Simulation summary

## MoTe2O7 in P2_1/c
DFT (r2SCAN) results
volume: 15.0 Å³ per atom
measured: volume = 14.51 Å³/atom (diffraction)

## Ti4GeC3 in R-3m
DFT (r2SCAN) results
volume: 11.8 Å³ per atom

## HfAcO3 in Pm-3m
DFT (r2SCAN) results
volume: 14.4 Å³ per atom

## Zr2PdSeS3 in Pm
DFT (r2SCAN) results
volume: 21.7 Å³ per atom

## Zr14CoNi2Cu17 in P1
DFT (r2SCAN) results
volume: 16.0 Å³ per atom

## Ba2CaNbO6H in Cm
DFT (r2SCAN) results
volume: 14.3 Å³ per atom

## Ti2CO in R-3m
DFT (r2SCAN) results
volume: 10.0 Å³ per atom

## Mo2TeS3 in P3m1
r2SCAN+D4 results
volume: 19.8 Å³ per atom

## SnBaK2S4 in Cm
r2SCAN+rVV10 results
volume: 27.6 Å³ per atom

## LuNa3F6 in P2_1/c
DFT (r2SCAN) results
volume: 12.4 Å³ per atom

## Be2Ni2Y in I4/mmm
r2SCAN+rVV10 results
volume: 13.1 Å³ per atom

## PtBr2 (platinous bromide) in Pnnm
r2SCAN+rVV10 results
volume: 26.3 Å³ per atom